r2SCAN+U run on cubic Rb14Cu12O13 in Pm-3m finished: cell volume per atom = 21.4 Å³/atom
Boltzmann equation in the hybrid HSE06 run on KTaO3 in Pm-3m, temperature: 300 finished: directionally averaged HSE06 κL at room temperature = 6.6 W/mK, smallest eigenvalue of κ_lat (HSE06, phonon BTE, T = 300 K) = 6.57 W/mK, max/min LTC anisotropy at room temperature (DFT-HSE06 + BTE) = 1.00, avg. phonon linewidth/frequency (300 K, BTE, HSE06) = 4.34 %, wave-like tunneling fraction of κL at room temperature from the Boltzmann transport equation with HSE06 = 10.89 %; vs measured: thermal conductivity 13.1 W/(m K) (300 K)
r2SCAN with the gap of HSE06, with independent particles run on rhombohedral Li2HfTaIrPtGa2 in R3m finished: maximum refractive index over all polarization directions at a wavelength of 1550 nm = 4.00
r2SCAN run on zinc blende ruthenium monocarbide finished: shear modulus μ = 75 GPa, Young's modulus (Y) = 206 GPa
AMSET without the carriers' screening of phonons (r2SCAN's bands fitted to HSE06's, with spin-orbit coupling) run on orthorhombic In2S3 (indium sulphide) in Fddd, temperature: 300, bands: hse06, carriers: electrons, doping: 19 finished: Seebeck coefficient calculated with AMSET at room temperature and an electron concentration of 10¹⁹ cm⁻³ = -315 uV/K, AMSET-calculated power factor (PF) at room temperature, maximised over electron concentration = 5.4 μW/(cm K²), peak n-type thermoelectric power factor S²σ at room temperature along the most favorable axis, from AMSET = 8.6 μW/(cm K²), AMSET peak σS² along the most favourable axis divided by σS² along the least favourable axis at equal n-type doping and 300 K = 15.3, zT_max (n-type, 300 K, assumed κ_lat) = 0.14
r2SCAN run on tetragonal InAsS4 in I-4 finished: density = 3.33 g/cm3, energy relative to competing phases = 75 meV atom⁻¹, atomisation energy per atom = 3.16 eV atom⁻¹
r2SCAN run on zinc blende aluminium arsenide, carriers: holes, per-atom: 0.1 finished: superconducting Tc at 0.1 holes/atom (r2SCAN) = 0.7 K, superconducting critical temperature Tc at a hole doping of 0.1 per atom (anisotropic theory, r2SCAN) = 0.7 K, λ (r2SCAN, 0.1 holes/atom) = 0.41, Allen–Dynes log-average phonon frequency (0.1 holes/atom, r2SCAN) = 17.6 meV
r2SCAN run on triclinic SrHfV2O8 in P-1 finished: cell volume per atom = 12.1 Å³/atom
r2SCAN run on Cu3TaTe4 in P-43m finished: cell volume per atom = 26.5 Å³/atom
r2SCAN run on SmNiB4 in Pbam, (121) surface, no spin finished: surface energy σ = 1.83 J/m²
Boltzmann transport with scattering in proportion to the density of states (r2SCAN's bands fitted to HSE06's, with spin-orbit coupling) run on tetragonal Cu2ZnTiS4 in I-4, temperature: 300, bands: hse06, doping: 19 finished: thermopower at n = 10¹⁹ cm⁻³ and T = 300 K with a scattering rate proportional to the density of states = -225 uV/K, thermopower at room temperature for 10¹⁹ cm⁻³ hole doping with a scattering rate proportional to the density of states = 375 uV/K
PBEsol run on trigonal V2Au3N in P-3m1 finished: e-ph-limited resistivity at room temperature, minimised over current direction = 11.98 uOhm cm, ρ_max/ρ_min over crystal directions = 1.38, Ziman resistivity ρe-ph at T = 77 K = 1.79 uOhm cm, phonon-limited temperature coefficient of resistivity α (300 K) = 0.394 % per K, τ_Drude(300 K) = 14.0 fs, plasma frequency (PBEsol) = 5.15 eV
r2SCAN+rVV10 run on orthorhombic YPdSi2 in Cmcm finished: B0 = 124 GPa
r2SCAN run on triclinic Pb5Bi4SnGeTe13 in P1 finished: formation energy = -0.32 eV atom⁻¹
r2SCAN+rVV10, harmonic run on ZnCl2 in P-3m1 finished: softest optical mode frequency at the Γ point (r2SCAN, negative for an unstable mode) = 133 cm^-1, highest Γ-point phonon frequency without LO-TO splitting (r2SCAN) = 263 cm^-1, r2SCAN frequency of the softest cell-doubling mode (imaginary shown as negative) = 25 cm^-1, largest-magnitude imaginary frequency in the r2SCAN phonon spectrum (shown as negative, 0 if none) = 0 cm^-1, maximum phonon frequency (r2SCAN) = 286 cm^-1, avg. phonon freq. (DFT, r2SCAN) = 168 cm^-1
the Boltzmann equation for a metal (r2SCAN, scaled by Ziman's formula, with PBEsol's spin-orbit correction) run on orthorhombic TaMo3 in Imma, spin-orbit: if heavy finished: Ziman resistivity ρe-ph at T = 77 K = 0.64 uOhm cm
r2SCAN run on cubic LiSc3C in Pm-3m, (211) face finished: surface energy σ = 1.47 J/m²
PBEsol run on trigonal Nb2C (niobium subcarbide) in P-3m1 finished: cell volume per atom = 13.8 Å³/atom
r2SCAN+U run on MnPtO3 in R-3 finished: shear modulus μ = 51 GPa, Young's modulus (Y) = 140 GPa
r2SCAN run on Ta3Ge in Cmcm, (131) surface finished: surface energy σ = 2.40 J/m²
a thermal average over PBEsol's bands (fitted to HSE06's) run on tetragonal Li2PrGaS4 in I-42m, carriers: electrons finished: electron conductivity effective mass (HSE06) = 0.992 m_e
r2SCAN run on tetragonal Y2S3 (yttrium sesquisulfide) in P-4m2 finished: magnetic moment per atom = 0.00 μ_B/atom
r2SCAN+rVV10 run on orthorhombic CdTe2 in Pnnm finished: density = 6.41 g/cm3, energy relative to competing phases = 82 meV atom⁻¹, atomisation energy per atom = 2.37 eV atom⁻¹
r2SCAN+rVV10 run on B4 magnesium sulphide, (10-10) face finished: surface energy σ = 0.73 J/m²